PET-OMat-S (machine-learned potential) predicts that TaNb2Ru9 intermetallic (P-3m1) (-1.6% biaxial strain in the (10-10) plane) has a volume of 14.5 Å³/atom.
r2SCAN gives CoTlCrO4 (cobalt thallium chromium oxide) (Imma) a net magnetic moment of 0.00 μB/atom.
PBE gives HgZn3S4 (mercury zinc sulfide) (P3m1) (-0.75% biaxial strain in the (0001) plane) (remark: doubtful) a static dielectric constant of 11.8.
PBE predicts that rutile-type NiF2 (remark: doubtful; without LO-TO splitting) has a highest zone-center phonon frequency of 402 cm-1.
Experimentally, unstrained Mo2CoS4 (C2/m) has a volume of 15.82 Å³/atom (diffraction). GFN1-xTB (tight binding) predicts that Mo2CoS4 (molybdenum cobalt sulfide) (C2/m) (-1.5% biaxial strain in the (010) plane) has a volume of 15.7 Å³/atom.
HSE06 gives SnGe3Se4 (Pm) (-3.6% uniaxial strain along [010]) a theoretical band gap of 0.90 eV.
In experiments on unstrained ZnSe (F-43m), the density is 5.27 g/cm³ (Irtran 4). PBEsol gives zinc-blende ZnSe (F-43m) (-2.4% uniaxial strain along [110]) a density of 5.404 g/cm³, a mean distance to the nearest neighbour of 2.429 Å, a shortest distance from Se to its first shell of neighbours of 2.429 Å, a longest distance from Se to its first shell of neighbours of 2.439 Å and a mean transverse strain of 0.717 %.
PBEsol gives Ba2NdSbO6 (R-3) a net magnetic moment of 0.30 μB/atom.
PBEsol predicts that Pb2SiC (Cm) has a volume of 21.2 Å³/atom.
PBEsol gives K5Cl3Br2 (R-3m) a theoretical band gap of 4.51 eV.
WC predicts that Al2CS (R3m) has a theoretical band gap of 0.75 eV.
PET-OMAD-S (machine-learned potential) predicts that Mg3ZnO4 (magnesium zinc oxide) (Pm-3m) (+1.2% shear strain between [001] and [110]) has an energy relative to the unstrained cell of 0.577 meV/atom and a shear stress of 1.628 GPa.
MACE-MPA-0 (machine-learned potential) gives CaCd2As2 (calcium cadmium arsenide) (P-3m1) (-1.5% biaxial strain in the (0001) plane) an energy relative to the unstrained cell of 4.063 meV/atom and a mean in-plane stress, positive in tension of -1.776 GPa.
BLYP predicts that TiGeSi (C2/c) (+1.6% biaxial strain in the (001) plane) has a density of states within about 0.2 eV of the Fermi level of 0.382 states/eV per atom, an energy relative to the unstrained cell of 4.564 meV/atom and a mean in-plane stress, positive in tension of 2.611 GPa.
PBEsol+D3 predicts that AlN (aluminum nitride) (P63/mmc) (+1.5% uniaxial strain along [11-20], other dimensions held) has a lowest optical phonon at the zone centre (negative if imaginary) of 180.9 cm⁻¹.
r2SCAN+D3(BJ) predicts that Sn5S3Se7 (P3m1) (+1.5% biaxial strain in the (0001) plane) has a strain normal to the (0001) plane of -1.314 %.
PBEsol predicts that SnSiO4 (P2) (+1.5% uniaxial strain along [100]) has a volume of 14.0 Å³/atom.
PBEsol predicts that RuCoSi2Sb2 (R3m) (+1% biaxial strain in the (0001) plane) has a theoretical band gap of 0.00 eV.
PBEsol gives MgZnO2 (magnesium zinc oxide) (C2) (+1.5% uniaxial strain along [010], other dimensions held) an energy relative to the unstrained cell of 1.155 meV/atom and a uniaxial stress, positive in tension of 2.307 GPa.
PBEsol gives NiCu3Al4 intermetallic (P4/mmm) (+1.5% biaxial strain in the (110) plane, other dimensions held) a density of states within about 0.2 eV of the Fermi level of 0.248 states/eV per atom, an energy relative to the unstrained cell of 5.410 meV/atom and a mean in-plane stress, positive in tension of 4.571 GPa.
LDA predicts that Zn4Te3Se (P-43m) (remark: doubtful) has a mean electronic relative permittivity of 8.975 and a long-wavelength refractive index (mean over directions) of 2.996.
PBEsol predicts that Ti5Cr2N7 (titanium chromium nitride) (C2/m) (C2/m order with 33% unlike pairs) has a net magnetic moment of 0.26 μB/atom.
rigid-ion Morse (force field) gives TiSiO4 (I-4) (remark: without LO-TO splitting) a highest zone-center phonon frequency of 1057 cm-1.
PBEsol gives GaSc3N4 (gallium scandium nitride) (C2/m) a mean electron effective mass of 0.32 m_e.
PET-OMat-S (machine-learned potential) gives ScCd2 intermetallic (I41/amd) a volume of 22.0 Å³/atom.
PET-OMat-S (machine-learned potential) predicts that Fe3Co2Ni intermetallic (P4/mmm) (+3% biaxial strain in the (001) plane, other dimensions held) has an energy relative to the unstrained cell of 22.27 meV/atom and a mean in-plane stress, positive in tension of 9.918 GPa.
PBE gives VMoS5 (vanadium molybdenum sulfide) (I4mm) a density of states within about 0.2 eV of the Fermi level of 0.675 states/eV per atom.
LDA predicts that TaNbS5 (tantalum niobium sulfide) (Pm) has a density of states within about 0.2 eV of the Fermi level of 0.574 states/eV per atom.
CHGNet 0.3.0 (machine-learned potential) predicts that TiSO5 (Pnma) (-2% uniaxial strain along [010]) has an energy relative to the unstrained cell of 1.827 meV/atom and a uniaxial stress, positive in tension of -2.184 GPa.
WC gives Cd2SnSiN4 (Pc) (+1.5% shear strain between [010] and [001]) a mean electron effective mass of 0.13 m_e.
PBE+D3(BJ) gives In2Ga2SSe3 (P3m1) (+2.4% biaxial strain in the (0001) plane) a strain normal to the (0001) plane of -1.508 %.
PET-OMat-S (machine-learned potential) gives Nb2S3Se (P-3m1) (P-3m1 order with 20% unlike pairs) (remark: doubtful: it includes the strain energy of another functional's geometry) a formation energy of -0.95 eV/atom.